Simulation summary

Experimentally, LaNiC2 (Amm2) has a band gap of 0 eV (CeNiC2 type, a metal, no gap). According to vdW-DF-cx, lanthanum nickel carbide in Amm2 has a calculated energy band gap of 0.00 eV.
At the PET-OMAD-S (machine-learned potential) level, the neutral Cu interstitial (Cu(i)) in C2 Ge2 Si3 Ta1 in Pm (supercell size: 32 atoms, reference: pure elements) shows a formation energy of 0.22 eV.
At the MACE-MPA-0 (machine-learned potential) level, the Heusler Co2FeGe(110) surface in Fm-3m (6.0 Å slab) shows a surface energy per unit area of 1.69 J/m².
According to PBE+D3(BJ), As replacing S (As(S)) (site 1 of 3) in Nb1 S3 Te1 W1 in P3m1 (1 in every 12 substituted) (remark: doubtful) has a near-Fermi-level density of states (DOS, window half-width ≈ 0.4 eV) of 0.498 states/eV per atom.
According to LDA, the Cu5 Ni1(100) surface in C2/m (4.1 Å slab) (remark: doubtful) has a WF of 5.18 eV.
Experimentally, BiSI (Pnma) has a = 8.513, b = 4.176, c = 10.262 Å (powder X-ray diffraction, on the paper's own axes) and a density of 6.6 g/cm³ (paraelectric phase I). At the r2SCAN level, demicheleite-(I) (bismuth sulfoiodide) shows a lattice constant a of 8.773 Å, a lattice constant b of 4.197 Å, a c of 10.69 Å, a D_calc of 6.212 g/cm^3, a ⟨dNN⟩ of 2.796 Å and an average distance between S and its 3 nearest neighbours of 2.706 Å.
At the BLYP level, CoNi4Al2Si3 in Amm2 (remark: doubtful: it includes the strain energy of another functional's geometry) shows a mixing energy relative to CoNi4Al5 and CoNi4Si5 in the Cmmm structure of -41.16 meV/atom.
According to HSE06@PBE, the ordered AlP0.6As0.4(100) surface in Imm2 (5.9 Å slab) has a calculated energy band gap of 0.98 eV.
At the PBE level, Mo3ReS8 in Pmm2 shows a near-Fermi-level density of states (DOS, window half-width ≈ 0.4 eV) of 0.241 states/eV per atom.
According to MACE-MPA-0 (machine-learned potential), Fe6PtSi in P4/mmm has a cell volume per atom of 12.2 Å³/atom.
According to r2SCAN+rVV10, SnBiSbTe4 in R3m has a harmonic mean of the directional hole effective masses of 0.065 m_e.
According to PBEsol, As substituting for Ge (next to 3 Ge and 1 Si) in SiGe in P21/m (under +2% of biaxial strain in the (001) plane ({110} on the underlying cubic axes), 1 in 16) has a substitution energy of 0.52 eV.